Simulation summary

Stillinger-Weber (force field) run on zinc-blende ZnS finished: volume per atom = 19.7 Å³/atom; vs expt.: volume = 20.51 Å³/atom (diffraction)
PBE+D3(BJ) run on laitakarite (Bi4Se3), neutral C interstitial defect, 28-atom cell, Se-rich finished: formation energy = 3.94 eV
revPBE run on rhombohedral NiPt(11-20) slab (R-3m), 8.0 Å film finished: electronic density of states near the Fermi level (within about 0.2 eV) = 1.653 states/eV per atom, spin polarization P close to the Fermi level = -68.94 %, maximum site-projected spin moment = 0.971 Bohr magnetons
MACE-MPA-0 (machine-learned potential) run on cubic ordered TiCoSb0.25As0.75 (P-43m), Nb at the Ti position (site 1 of 2), 1 in 8 finished: energy of substitution = 1.00 eV
rev-vdW-DF2 run on monoclinic TiMoAl6 (C2/m), neutral Al monovacancy (next to 8 Al, 2 Mo and 2 Ti), 24-atom cell finished: electronic density of states near the Fermi level (within about 0.4 eV) = 0.408 states/eV per atom
DFT (PBE) run on monoclinic NbVAs4 (Cm) finished: unit-cell parameter a = 9.279 Å, unit cell dimension b = 3.354 Å, c-axis lattice parameter = 7.702 Å, density ρ = 7.069 g/cm³, mean nearest-neighbor separation = 2.583 Å, conventional unit cell angle β = 119.6 deg
PBE0@PBE run on monoclinic Li3Ga2AlO6 (C2/m) finished: calculated band gap Eg = 7.03 eV
SCAN run on orthorhombic Co3NiPtCu3Al8 (Pmm2) (remark: doubtful: it includes the strain energy of another functional's geometry) finished: energy of mixing ΔE_mix (reference states: Co3Pt2Cu3Al8 and Co3Ni2Cu3Al8, both in space group Pmm2) = -2.805 meV per atom
DFT (PBEsol) run on orthorhombic Al2O3(010) slab (Pbcn), 9.6 Å film finished: E_vac − E_CBM = 3.89 eV; vs expt.: Al2O3 (phase not stated): electron affinity = 1.92 eV
DFT-LDA run on Ta2Si (I4/mcm), (101) surface, 7.9 Å film (remark: doubtful: it includes the strain energy of another functional's geometry) finished: surface energy per unit area = 3.08 J/m²
r2SCAN meta-GGA run on monoclinic CsRbPdBr3Cl3 (C2) finished: mean nearest-neighbour distance of Cl = 2.343 Å, mean nearest-neighbour distance of Br = 2.486 Å
HSE06 hybrid DFT run on trigonal ordered Hg0.5Zn0.5S (P3m1), Ag at the Hg position (site 1 of 2), 1 in 8 (remark: doubtful) finished: net spin magnetisation per cell = 0.000 Bohr magnetons, maximum site-projected spin moment = 0.000 Bohr magnetons
DFT (PBE) run on wurtzite ZnSe, neutral Zn self-interstitial, 36-atom cell finished: calculated largest Eg near the Fermi energy = 0.403 eV, calculated energy gap between occupied and unoccupied states = 0.000 eV; vs expt.: undoped ZnSe (wurtzite, P63mc): band gap = 2.8 eV (300 K, direct)
EAM (force field) run on monoclinic Ni2AuAg(010) slab (C2/m), 4.2 Å film finished: surface energy per unit area = 1.39 J/m²
RPBE run on trigonal Ag3Cu4Al3 (P3m1), Pt at the Cu position (site 3 of 4), 25% Pt finished: electronic density of states near the Fermi level (within about 0.4 eV) = 0.307 states/eV per atom
PET-MAD-S 1.6 (machine-learned potential) run on B3Al2As5 (C2), (100) surface, 12.4 Å film finished: surface energy per unit area = 1.56 J/m²
r²SCAN+rVV10 run on orthorhombic Nb2CN(010) slab (Pmmn), 6.6 Å film (remark: doubtful) finished: electronic density of states near the Fermi level (within about 0.2 eV) = 0.444 states/eV per atom
DFT (PBEsol) run on TiSSe, sheet finished: calculated energy gap between occupied and unoccupied states = 0.000 eV
HSE06 hybrid DFT run on tetragonal ordered Hf0.5Ti0.5O2 (I-4m2) finished: calculated band gap Eg = 3.73 eV; vs expt.: Hf0.5Ti0.5O2 (orthorhombic, Pbcn): optical gap = 3.42 eV (nanostructure, nanocrystalline sputtered film, allowed indirect transition, optical transmission)
DFT-LDA run on monoclinic ordered Sn0.5Ge0.5Bi2Se4 (Cm), 2D slab, 1 layer (remark: doubtful) finished: work function = 5.82 eV
r2SCAN meta-GGA run on tetragonal Nb5CN4(001) slab (I4/m), 4.4 Å film finished: work function = 3.02 eV
vdW-DF2 run on 2H-WS2 (P63/mmc), sheet, 2 layers finished: calculated band gap Eg = 1.10 eV; vs expt.: WS2 (2H monolayer, P63/mmc): band gap = 2.0 eV (monolayer, 300 K, scanning tunneling spectroscopy)
DFT (PBEsol) run on orthorhombic Al2B4PN5 (C222), neutral Li interstitial defect, 24-atom cell, from the pure elements finished: formation energy = 3.15 eV
PET-MAD-S 1.6 (machine-learned potential) run on rhombohedral YInAl2N4(11-20) slab (R3m), 6.3 Å film finished: surface energy per unit area = 1.71 J/m²
PBE+D3 run on CaCdCl4 (C2/m), sheet, 2 layers finished: valence band maximum below the vacuum level = 7.94 eV
r²SCAN+rVV10 run on cubic HfCoSi(110) slab (F-43m), 10.2 Å film finished: work function = 3.98 eV
HSE06@PBE run on wurtzite InP(10-10) slab, 3.6 Å film finished: E_vac − E_CBM = 3.26 eV; vs expt.: InP (cubic, F-43m): electron affinity = 4.4 eV
LAK run on orthorhombic AlB2N3(100) slab (Imm2), 4.1 Å film finished: valence band maximum below the vacuum level = 5.72 eV
DFT (PBEsol) run on beta-CsCrCl3(010) slab, 14.2 Å film (remark: not the ground state) finished: mean nearest-neighbor separation = 2.583 Å, z_max − z_min of the slab's atomic positions = 13.77 Å, smallest interatomic separation = 2.346 Å
DFT (PBEsol) run on orthorhombic IrPdSi2(010) slab (Pmn21), 10.8 Å film finished: electronic density of states near the Fermi level (within about 0.2 eV) = 0.551 states/eV per atom
DFT-LDA run on hexagonal HfC (P63/mmc), Al at the Hf position, 1 in 16 finished: electronic density of states near the Fermi level (within about 0.4 eV) = 0.133 states/eV per atom
RPBE run on Rb2SnF6 (P-3m1), (10-10) surface, 10.7 Å film finished: E_vac − E_CBM = 1.82 eV